Compound	Space group	System	Theory	Remark	Result	experiment
tetragonal Pb4SnSeTe4	P4mm	-	LDA	-	average volume per atom 29.0 A^3/atom	-
tetragonal Fe4Co3Ni intermetallic	P4/mmm	-	LDA	-	net spin moment 2.06 Bohr magnetons per atom	-
monoclinic Ga3As2Sb	Cm	-	r2SCAN	-	average volume per atom 24.7 A^3/atom	-
InAl2N3	I-4m2	-	PET-MAD-S 1.6 (machine-learned potential)	-	average volume per atom 12.0 A^3/atom	-
orthorhombic sodium copper gallium sulfide NaCuGaS3	Imm2	-	PBE	-	density 3.731 g/cm3; mean nearest-neighbour distance 2.379 Å; cell length a 3.539 Å; unit cell dimension b 4.548 Å; lattice constant c 13.96 Å; mean bond length between the Ga site and its 7 nearest neighbours 2.718 Å	-
tetragonal NiPtAg2Cu4 intermetallic	P4/mmm	-2.4% biaxial strain in the (001) plane	PET-OMAD-S (machine-learned potential)	-	average volume per atom 12.9 A^3/atom	-
cubic Zn3Bi2 intermetallic	Pn-3m	-	r2SCAN	doubtful	mean density of states in a window of roughly ±0.2 eV centred on EF 0.252 states/eV per atom	-
SnGe3Si2N8	Pm	+3% shear strain between [010] and [001]	PET-OMAD-S (machine-learned potential)	-	elastic strain energy 1.635 meV/atom; shear stress τ 1.449 GPa	-
hexagonal Au2Ga intermetallic	P6_3/mmc	-	PBEsol	-	average volume per atom 16.9 A^3/atom	Au2Ga (Cmc21): volume 16.81 Å³/atom (diffraction)
trigonal lanthanum silver oxysulfide	P3m1	+0.8% biaxial strain in the (0001) plane	PET-OMat-S (machine-learned potential)	-	elastic strain energy 1.845 meV/atom; avg. in-plane stress (+ = tension) 1.651 GPa	-
orthorhombic CuTaRuCo5 intermetallic	Pmm2	-	PBEsol	-	average volume per atom 11.7 A^3/atom	-
hcp Mg	P63/mmc	at 6 GPa	PBE	-	average volume per atom 20.1 A^3/atom	Mg (P63/mmc) at ambient pressure: volume 23.79 Å³/atom (diffraction)